1. double perovskite Ba$_2$ScSbO$_6$: HSE computed smallest direct gap 5.359 eV [lab value: band gap = 4.2 eV (powder, diffuse reflectance)]